DFT results

According to r²SCAN+D4, In6N3PAs2 (P31m) has an average volume per atom of 20.9 Å³ per atom.
At the PBEsol level, CSi3 (Pmmn) shows an average volume per atom of 14.7 Å³ per atom.
At the SOGGA level, La3CSb (Pm-3m) shows an average volume per atom of 26.4 Å³ per atom.
According to MACE-MPA-0 (machine-learned potential), NiO (P4_2/mmc) has an average volume per atom of 11.0 Å³ per atom. Measurements on NiO (Fm-3m) find a volume of 9.08 Å³/atom (diffraction).